| formula | space group | case | theory | remark | result | measured |
|---|---|---|---|---|---|---|
| RhCu5Al2 | R-3m | - | PBE | - | density of states N(E) averaged over approximately E_F ± 0.2 eV 0.312 states/eV per atom | - |
| SnMgS2 | P4mm | - | PBEsol | - | theoretical band gap 0.63 eV | - |
| gallium monoarsenide | P63/mmc | - | GFN1-xTB (tight binding) | - | Hill-averaged shear modulus G_H 16.64 GPa; VRH Young's modulus 46.00 GPa; E − E_ZB 257.3 meV atom⁻¹ | GaAs (F-43m): shear modulus 48.7 GPa, Young's modulus 119 GPa (single crystal) |
| calcium yttrium chromium oxide (CaY2CrO6) | R-3 | (0001) plane strained biaxially by -3%, remaining dimensions unchanged | PBEsol | - | mean nearest-neighbour distance 1.975 Å; shortest Cr–X distance (X in the first shell) 1.887 Å; d_max from Cr to its first coordination shell 1.887 Å | - |
| ordered Sc0.75In0.25N | R-3m | - | revPBE | - | ΔE_f -1.41 eV per atom | - |
| lead bismuth tin oxide (PbBi2SnO6) | R3 | (10-10) plane strained biaxially by +2%, remaining dimensions unchanged | MACE-MPA-0 (machine-learned potential) | - | E_strain 5.329 meV atom⁻¹; avg. in-plane stress (+ = tension) 2.357 GPa | - |
| ordered Mg0.5Zn0.5O | Cm | +3% uniaxial deformation along [010] | BLYP | - | hole effective mass (harmonic mean over directions) 1.145 m_e | - |
| double perovskite Cs2AgInBr6 | Fm-3m | at 3 GPa | PBEsol | - | a-axis lattice constant 10.62 Å; density 5.370 g/cm³; mean nearest-neighbour distance 2.865 Å; shortest Cs–X distance (X in the first shell) 3.754 Å; d_max from Cs to its first coordination shell 3.754 Å; volume strain ε_V -7.931 % | Cs2AgInBr6 (cubic double perovskite, Fm-3m) at ambient pressure: a = 11 Å (powder, XRD) |
| chromium(III) nitride | I4/mmm | -1% uniaxial deformation along [001] | revPBE | doubtful | density of states N(E) averaged over approximately E_F ± 0.4 eV 0.515 states/eV per atom | - |
| aluminum scandium gallium nitride (AlScGaN3) | I4mm | - | PBEsol | - | cell volume per atom 9.8 Å³ per atom | - |
| Hf2TiNiSi4 | Pm | - | LDA | doubtful: it includes the strain energy of another functional's geometry | ΔE_f -0.59 eV per atom | - |
| MgRuSn4 | I4/mcm | - | PBE | - | cell volume per atom 22.3 Å³ per atom | volume 21.21 Å³/atom (diffraction) |
| magnesium cadmium oxide (Mg5Cd2O7) | I4/mmm | -3% biaxial strain parallel to (001) | PBE | - | relative change in the (001) interplanar spacing 2.975 % | - |
| manganese rhodium antimonide (MnRhSb6) | C2/m | - | PET-OMat-S (machine-learned potential) | without LO-TO splitting | top zone-centre optical mode 249 cm^-1 | - |
| SnReS2Se2 | P3m1 | - | revPBE | - | density of states N(E) averaged over approximately E_F ± 0.2 eV 0.395 states/eV per atom; degree of spin polarisation around E_F 55.12 %; largest local spin magnetic moment μ_spin 0.948 Bohr magnetons | - |
| Sb3AlAs4 | Pmm2 | - | PBEsol | - | ΔE_f -0.02 eV per atom | - |
| nickel tungsten oxide | P2/c | - | PBEsol | - | largest local spin magnetic moment μ_spin 1.506 Bohr magnetons | ordered moment 2.25 μB (single crystal, for Ni, single-crystal neutron diffraction) |
| tin tungsten oxide (SnWO5) | I4mm | - | RPBE | doubtful: it includes the strain energy of another functional's geometry | ΔE_f -1.55 eV per atom | - |
| Ag-Cu-Sn compound AgCu5Sn2 | Pm | +1.5% uniaxial deformation along [100] | LDA | - | theoretical band gap 0.00 eV | - |
| Pt3Se4Te2 | P3m1 | -2% biaxial strain in the (0001) plane | LDA | - | theoretical band gap 0.00 eV | - |
| diindium trioxide | Pbcn | -3.6% uniaxial deformation along [001] | HSE06@PBE | - | theoretical band gap 2.43 eV | unstrained In2O3 (Ia-3): band gap 2.8 eV (indirect) |
| cubic perovskite cesium strontium trifluoride | - | - | PBEsol | - | density 4.336 g/cm³; mean nearest-neighbour distance 2.565 Å; a-axis lattice constant 4.737 Å; average distance from the Sr site to its 6 nearest neighbors 2.368 Å | a = 4.75 Å |
| LiSbO2 | P4mm | - | PBE+D3(BJ) | without LO-TO splitting | top zone-centre optical mode 530 cm^-1 | - |
| GeC | R-3m | - | PBE0@PBE | - | theoretical band gap 1.69 eV | - |
| zinc silicon nitride | P-6m2 | - | LDA | - | ΔE_f -0.02 eV per atom | - |
| W3Mo2Si10 | Fmmm | - | PBEsol | - | d_max from Mo to its first coordination shell 2.620 Å | - |
| Zn5Hg2S6Te | R3m | +2% biaxial strain parallel to (0001) | HSE06 | - | theoretical direct band gap 0.617 eV | - |
| indium gallium aluminum phosphide (InGa2AlP4) | Amm2 | -2% biaxial strain parallel to (100) | MACE-MPA-0 (machine-learned potential) | - | E_strain 8.595 meV atom⁻¹; avg. in-plane stress (+ = tension) -3.083 GPa | - |
| GeSi4C4Sn | Imm2 | - | PBE | doubtful: it includes the strain energy of another functional's geometry | ΔE_f 0.28 eV per atom | - |
| ordered CaSe0.5Te0.5 | R-3m | -3% biaxial strain parallel to (10-10) | PET-OMAD-S (machine-learned potential) | - | E_strain 14.21 meV atom⁻¹; avg. in-plane stress (+ = tension) -2.800 GPa | - |
| Li2CdSi | P-6m2 | - | PBEsol | - | density of states N(E) averaged over approximately E_F ± 0.2 eV 0.474 states/eV per atom; mean Fermi speed 8.005 10⁵ m/s | - |
| lead titanium telluride (Pb2Ti2Te5) | P-3m1 | - | rVV10 | - | ΔE_f -0.44 eV per atom | - |